Calculated properties

formula  space group  case  functional  result  expt.
Ga3Al2N5  Imm2  -  HSE06 hybrid DFT  calculated max. energy gap near EF 3.891 eV; calculated occupied-unoccupied gap 3.891 eV  Al0.4Ga0.6N (alloy, wurtzite, P63mc): band gap 4.22 eV (film, 295 K, optical transmission)
Li3TaO4  P2/c  -  DD-RSH-CAM  calculated max. energy gap near EF 7.994 eV; calculated occupied-unoccupied gap 7.994 eV  Li3TaO4 (alloy, Fm-3m): band gap 4.65 eV
Sc2PbHfO6  R3  Mg on the Sc site (MgSc) (site 2 of 2), substituted fraction x = 1/8  HSE06 hybrid DFT  calculated max. energy gap near EF 3.072 eV; calculated occupied-unoccupied gap 0.916 eV; total spin moment ms of the cell 1 Bohr magnetons; maximum atom-resolved spin moment 0.190 Bohr magnetons  -
Cd2ZnS2Te  Cm  -  r²SCAN0  calculated max. energy gap near EF 2.443 eV; calculated occupied-unoccupied gap 2.443 eV  -